Simulation summary

| crystal | symmetry | case | method | remark | result | lab value |
|---|---|---|---|---|---|---|
| Si4C3Ge | I-42m | +1% uniaxial strain along [110] | GGA-PBEsol | - | lowest ω_opt(Γ) (< 0 if imaginary) 207.3 cm^-1 | - |
| Sr₂MgBN₃ | P4/mmm | - | r2SCAN meta-GGA | - | average electron effective mass 0.21 m_e | - |
| BaPb₃O₄ | I4mm | fixed SrPb₃O₄ cell | HSE06 hybrid DFT | - | calculated electronic band gap 2.82 eV | - |
| CaIn3Al | I4mm | at 2 GPa | r²SCAN+D3(BJ)+SOC | - | calculated electronic band gap 0.00 eV | - |
| ScRhPt₂ | P4/mmm | under uniaxial strain of +2% in the [100] direction | HSE06 hybrid DFT | - | mean density of states in a window of roughly ±0.2 eV centred on EF 0.611 states/eV per atom; average band velocity magnitude at EF 5.527 10⁵ m/s; strain-induced change in total energy 4.267 meV atom⁻¹; longitudinal stress in uniaxial tension (+) or compression (−) 4.506 GPa | - |
| KNaS | P6₃/mmc | - | r2SCAN meta-GGA | - | calculated electronic band gap 2.95 eV | - |
| PrIrPt | Imma | under uniaxial strain of -3% in the [100] direction | GGA-PBEsol | doubtful | lattice constant c 7.692 Å; theoretical density 16.33 g/cm³; shortest Ir nearest-neighbour distance 2.682 Å; mean strain normal to the load axis 0.924 % | - |
| PbGe₃Si | Imm2 | under uniaxial strain of -1.5% in the [010] direction | GGA-PBEsol | - | volume per atom 25.2 Å^3/atom | - |
| HfPd₂Ag | I4/mmm | - | r2SCAN meta-GGA | - | lowest ω_opt(Γ) (< 0 if imaginary) 108.9 cm^-1 | - |
| B2 TiRu | Pm3̄m | - | MS0 | - | mean density of states in a window of roughly ±0.2 eV centred on EF 0.210 states/eV per atom; average band velocity magnitude at EF 6.857 10⁵ m/s | - |
| YInGaAlP₄ | Pm | - | GGA-PBEsol | - | volume per atom 23.8 Å^3/atom | - |
| MoWV₄ | F4̄3m | - | r2SCAN meta-GGA | - | theoretical density 9.489 g/cm³; average nearest-neighbor distance ⟨dNN⟩ 2.605 Å; lattice parameter along the a axis 6.969 Å; ⟨d⟩ from the Mo site to its 16 NNs 2.921 Å | - |
| In₃BP₄ | R3m | fixed Ga₃BP₄ cell | PET-MAD-S 1.6 (machine-learned potential) | - | lowest ω_opt(Γ) (< 0 if imaginary) -42.20 cm^-1 | - |
| KMnF₂Cl₂ | P4/mmm | - | r2SCAN meta-GGA | - | formation energy per atom -2.33 eV per atom | - |
| MgZn4O5 | I-4m2 | - | r2SCAN meta-GGA | - | calculated direct band gap 1.558 eV | Zn0.8Mg0.2O (alloy, Fm-3m): smallest direct gap 4.73 eV (film, abstract says band gap) |
| KNa₂Cu₃P₂ | R3̄m | - | PET-OMAD-S (machine-learned potential) | - | formation energy per atom -0.33 eV per atom | - |
| scrutinyite (lead dioxide) | - | under +1.2% shear between [001] and [100] | GGA-PBEsol | - | strain-induced change in total energy 0.299 meV atom⁻¹; shear stress component 0.581 GPa | - |
| Hf2GePtS8 | C2/m | - | GGA-PBEsol | without LO-TO splitting | highest-frequency Γ mode without LO–TO splitting 342 cm^-1 | - |
| Hf2Pt3Al | R-3m | - | HSE06 hybrid DFT | - | calculated electronic band gap 0.00 eV | - |
| SrCaI₃Br | C2/m | - | MACE-MPA-0+D3(BJ) (machine-learned potential) | - | volume per atom 41.0 Å^3/atom | - |
| Nb₂VRh | P4/mmm | biaxially strained by +1.5% in the (001) plane | PET-OMAD-S (machine-learned potential) | without LO-TO splitting | highest-frequency Γ mode without LO–TO splitting 266 cm^-1 | - |
| CaLu₂AlO | P4/mmm | - | HSE06 hybrid DFT | - | elastic stiffness c33 134.6 GPa; elastic stiffness c44 58.36 GPa; ν (Hill average) 0.203; longitudinal sound speed in the polycrystalline material 4.609 km/s; speed of sound (shear waves, polycrystal) 2.812 km/s; Debye temperature from elastic wave velocities 338.6 K | - |
| MgGa₂Ge | P4/mmm | - | OFR2 | doubtful: it relaxed to a cell whose proportions differ from the given one's by over 8% | formation energy per atom 0.03 eV per atom | - |
| Li3Tl2Br5 | C2/m | +0.5% biaxial strain in the (001) plane | GGA-PBEsol | - | lowest ω_opt(Γ) (< 0 if imaginary) 29.55 cm^-1; direction-averaged optical dielectric constant 4.143; mean long-wavelength refractive index 2.035 | - |